Calculated properties

With r²SCAN, we obtain for MgMn₂Se₂Te (space group #44) (at the lattice parameters of MgZn₂Se₂Te) a net magnetic moment of 1.7 μB/atom.

With PBEsol, we obtain for FeCuZn₆ (space group #123) (remark: not the ground state) a net magnetic moment of 0.2 μB/atom.

With BEEF-vdW, we obtain for Ru₃AgNi₂ (space group #156) a net magnetic moment of 0.1 μB/atom.

Calculations on Heusler TaCo₂Ga (-1.2% equibiaxial strain in (001)) with r²SCAN yield a net magnetic moment of 0.5 μB/atom.

With HSE06, we obtain for K₂MnH₅ (space group #123) (remark: not the ground state) a net magnetic moment of 0.0 μB/atom.

With r²SCAN, we obtain for Co₂FeAl (space group #123) a net magnetic moment of 1.3 μB/atom. Experimentally, Co2FeAl (Fm-3m) has a saturation moment per atom of 1.38 μB (at 4.2 or 5 K).

Calculations on AlB2-type CrB₂ (+1.5% equibiaxial strain in (11-20)) with PBEsol yield a net magnetic moment of 0.3 μB/atom.

With TPSS, we obtain for tetrataenite (NiFe) ([001]–[100] shear strain: +2.4%) a net magnetic moment of 1.6 μB/atom. Experiment gives unstrained Fe0.5Ni0.5 (alloy, Fm-3m) a saturation moment per atom of 1.65 μB (magnetisation).

With AM05, we obtain for Co₂PdPt₅ (space group #139) (uniaxial strain ε = -1.2% along [001]) a net magnetic moment of 0.7 μB/atom.

Calculations on Rh₂NiSb (space group #139) with TASK yield a net magnetic moment of 0.2 μB/atom.

Calculations on MnSe (space group Cmc21) with vdW-DF-C09 yield a net magnetic moment of 0.0 μB/atom.

Calculations on K₂CoF₂Br₂ (space group #12) ((001) plane strained biaxially by +2%, remaining dimensions unchanged) with r²SCAN+rVV10 (remark: doubtful: the cell isn't fully relaxed) yield a net magnetic moment of 0.4 μB/atom.